DFT results

compound & space group & system & method & remark & result & lab value \\
\hline
Ni$_{6}$GeSi$_{5}$ & Pmm2 & -1.2% biaxial strain parallel to (001) & PET-OMat-S (machine-learned potential) & - & V/N 11.7 A^3/atom & - \\
ordered Mg$_{0.75}$Hg$_{0.25}$ & Pm-3m & - & r2SCAN meta-GGA & doubtful & mean Fermi velocity ⟨v$_{F}$⟩ 10.65 10⁵ m/s & - \\
ordered Ba$_{0.5}$Sr$_{0.5}$Cd$_{2}$As$_{2}$ & P-3m1 & 0.5 GPa & r2SCAN meta-GGA & - & relative volume change -0.951 % & - \\
PtPb3Se3Te & P4/mmm & - & PW91 & - & calculated E$_{gap}$ 0.00 eV & - \\
tetragonal TiBaO$_{3}$ & - & under biaxial strain of +1% in the (100) plane, other dimensions fixed & DFT (PBEsol) & - & softest optical mode frequency at q = 0 (negative if unstable) -167.9 cm-1; mean high-frequency relative permittivity 6.098; polarization-averaged long-wavelength refractive index 2.469 & unstrained TiBaO3 (P4mm): electronic permittivity = 5.4, refractive index = 2.4 (average) \\
In$_{4}$NPAs$_{2}$ & Pm & uniaxial strain ε = -2.4% along [010] & PBEsol+D3 & - & strain energy 3.520 meV per atom; uniaxial stress (+ tensile, − compressive) -1.888 GPa & - \\
CuInO & C2/c & 5 GPa & r2SCAN meta-GGA & doubtful: the average over energy may be far from the value at the Fermi level itself, and can even change the other way & density of electronic states g(E) within roughly 0.4 eV on either side of the Fermi level 0.171 states/eV per atom & - \\
ZnS & P6$_{3}$mc & uniaxial strain ε = +0.75% along [0001] & DFT (PBEsol) & - & unit-cell parameter a 3.782 Å; length of lattice vector c 49.89 Å; volumetric mass density 4.189 g/cc; ⟨d$_{NN}$⟩ 2.322 Å; shortest Zn–neighbor distance in the first coordination shell 2.322 Å; longest Zn bond length in the first coordination shell 2.332 Å & unstrained ZnS (16-layer polytype, P63mc): a = 3.82, c = 50.08 Å (diffraction); unstrained ZnS (α, P63mc): density = 3.98 g/cm³ (300 K) \\
AlTi$_{4}$SiC$_{2}$ & Pm & 15 GPa & DFT (PBEsol) & - & V/N 12.1 A^3/atom & - \\
TaAs & I41md & +1% biaxial strain in the (001) plane, other dimensions held & DFT (PBEsol) & without LO-TO splitting & highest-frequency Γ mode without LO–TO splitting 251 cm-1 & unstrained TaAs (non-centrosymmetric body-centred tetragonal, I41md): highest zone-centre phonon = 260.9 cm⁻¹ (single crystal, 300 K, polarized Raman scattering) \\
ordered Sr$_{0.5}$Ca$_{0.5}$TiO$_{3}$ & P4mm & +1.2% biaxial strain parallel to (001) & DFT-LDA & doubtful & CBM effective mass 0.57 m₀ & - \\
LuLa$_{3}$O$_{6}$ & Pm & sheared by +3.6% between the [001] and [010] axes & DFT (PBE) & - & m$_{h}$* (harmonic average over directions) 2.198 m₀; strain energy 2.853 meV per atom; tangential stress 1.591 GPa & - \\
Cs3Sr & Pm-3m & - & MACE-MPA-0 (machine-learned potential) & without LO-TO splitting & highest-frequency Γ mode without LO–TO splitting 57 cm-1 & - \\
Os$_{2}$ZrMgC$_{4}$ & P4mm & -2% biaxial strain parallel to (110) & DFT (PBE) & - & V/N 12.1 A^3/atom & - \\
VHfP$_{2}$ & Imm2 & - & DFT (PBE) & - & density of electronic states g(E) within roughly 0.2 eV on either side of the Fermi level 0.743 states/eV per atom; mean Fermi velocity ⟨v$_{F}$⟩ 2.105 10⁵ m/s; spin polarization around the Fermi energy -24.33 %; largest atomic spin magnetic moment 0.365 μ_B & - \\
ordered ZnTe$_{0.75}$Se$_{0.25}$ & P-43m & - & DFT-LDA & - & bulk modulus 58 GPa & - \\
L21 AlMn$_{2}$V & - & - & DFT (PBE) & doubtful & net magnetic moment μ 0.50 μB per atom & saturation moment per atom = 0.485 μB (L21, 5 K) \\
Zr$_{4}$Hf$_{2}$CS$_{5}$ & P3m1 & - & SevenNet-0 (machine-learned potential) & doubtful: it relaxed to a cell whose proportions differ from the given one's by over 8%; without LO-TO splitting & highest-frequency Γ mode without LO–TO splitting 479 cm-1 & - \\
AlFe$_{2}$B$_{2}$ MAB phase & - & - & revPBE & - & density of electronic states g(E) within roughly 0.2 eV on either side of the Fermi level 0.310 states/eV per atom; spin polarization around the Fermi energy 4.11 %; largest atomic spin magnetic moment 1.390 μ_B & ordered moment = 1.4 μB (orthorhombic AlFe2B2 type, for Fe, neutron powder diffraction) \\
SnHfZr$_{2}$Te$_{8}$ & - & 2D sheet & DFT-LDA & doubtful & density of electronic states g(E) within roughly 0.2 eV on either side of the Fermi level 0.330 states/eV per atom & - \\
GaS & - & 2D sheet, +2.4% in-plane biaxial strain & WC & - & calculated E$_{gap}$ 1.70 eV & - \\
In$_{6}$P$_{5}$As & C222 & - & GFN1-xTB (tight binding) & - & softest optical mode frequency at q = 0 (negative if unstable) 44.46 cm-1 & - \\
AlB$_{3}$N$_{4}$ & Imm2 & 6 GPa & HSE06@PBE & - & calculated E$_{gap}$ 4.66 eV & - \\
CsCl-type RuSi & Pm-3m & +2% biaxial strain in the (001) plane & optB88-vdW & - & density of electronic states g(E) within roughly 0.2 eV on either side of the Fermi level 0.156 states/eV per atom; mean Fermi velocity ⟨v$_{F}$⟩ 8.194 10⁵ m/s; strain energy 16.49 meV per atom; ⟨σ$_{∥}$⟩ (tension positive) 9.838 GPa & - \\